Simulation summary

crystal  symmetry  case  functional  remark  result  experiment
Ti4Ir2Si3Ge  #38  -  WC  doubtful: it includes the strain energy of another functional's geometry  energy of formation -0.9 eV per atom  -
TiMo15  #221  -  HISS+SOC  -  theoretical band gap 0.0 eV  -
RuNi3Al4  #123  -  rVV10  without LO-TO splitting  top optical phonon 405 cm⁻¹  -
Fe6SnGe  #123  on the lattice of Fe6GaGe  GGA-PBEsol  -  net moment 1.5 μB per atom  -
tungsten (W)  #225  -  PET-MAD-S 1.6 (machine-learned potential)  -  volume 16 Å³ per atom  W (Im-3m): volume = 15.85 Å³/atom (298 K, diffraction)
Mn2AlB2 MAB phase  Cmmm  +2.4% biaxial strain in the (100) plane  optPBE-vdW  -  net moment 0.2 μB per atom  -
TiFeSi2  Fm-3m  -  GGA-PBEsol  doubtful: the cell is unstable against strain in DFT  elastic constant C11 154.1 GPa; elastic constant C12 169.2 GPa; elastic constant C44 -65.97 GPa  -
H4SnNCl3  #146  -  HSE  -  theoretical band gap 2.7 eV  -
Ca2CoNi3  #12  -  PBEsol+DMFT  -  largest lasting moment of a d shell in the paramagnet 0.644 μB; largest instantaneous moment of a d shell 1.447 μB; mass enhancement of the quasiparticles 1.878  -
Hf6MnAsP  #174  spins alternating (0001) planes  GGA-PBEsol  -  density 12.76 g/cm³; mean distance to the nearest neighbour 2.656 Å  -
Ca3Ga3Si2SbO14  #150  -  revTPSS  -  theoretical band gap 3.9 eV  -
Ge3Bi2Se6  #160  at 1 GPa  r2SCAN+rVV10  -  density of states within about 0.4 eV of the Fermi level 0.176 states/eV per atom  -
4Hb-TaS2  P63/mmc  -  rMGGAC  -  density of states within about 0.4 eV of the Fermi level 0.504 states/eV per atom  -
Cu3Au-type TiPt3  -  -1% uniaxial strain along [001]  r²SCAN  -  density of states within about 0.2 eV of the Fermi level 0.385 states/eV per atom; mean Fermi velocity 2.691 10⁵ m/s; energy relative to the unstrained cell 0.969 meV/atom; uniaxial stress, positive in tension -2.222 GPa  -
Rh3Cu2  #166  -  r²SCAN  -  bulk modulus 225 GPa  -
PdSe  R-3m  -  optB88-vdW  -  energy of formation -0.2 eV per atom  -
AlGaNb2O8  #8  -0.5% uniaxial strain along [001]  GGA-PBEsol  -  energy relative to the unstrained cell 0.251 meV/atom; uniaxial stress, positive in tension -1.140 GPa  -
K3BrI2  #44  -  GGA-PBEsol  -  density 2.214 g/cm³; mean distance to the nearest neighbour 3.247 Å; lattice constant a 5.417 Å; lattice constant b 16.38 Å; lattice constant c 7.622 Å; mean distance from the K site to its 4 nearest neighbours 3.324 Å  -
Na2TlNbO4  I-42m  +2% biaxial strain in the (110) plane, other dimensions held  DD-RSH-CAM  -  theoretical smallest direct gap 5.921 eV  -
C12H12Br12  #2  -  r2SCAN+rVV10  doubtful  mean electron mass 1.84 electron masses  -
FeCoAl  I4mm  -  SevenNet-0 (machine-learned potential)  doubtful: it relaxed to a cell whose proportions differ from the given one's by over 8%  elastic constant C44 91.73 GPa; Poisson's ratio (Hill average) 0.344; longitudinal speed of sound in a polycrystal 6.220 km/s; transverse speed of sound in a polycrystal 3.033 km/s; elastic Debye temperature 445.4 K  -
AgCu2Cl4  #111  at 1 GPa  GGA-PBEsol  -  volume 22 Å³ per atom  -
CrVZrN3  #156  +1.5% biaxial strain in the (0001) plane  PET-OMat-S (machine-learned potential)  -  energy relative to the unstrained cell 3.468 meV/atom; mean in-plane stress, positive in tension 3.567 GPa  -
Bi3Se4  #166  -  rev-vdW-DF2  -  volume 29 Å³ per atom  volume = 29.67 Å³/atom (diffraction)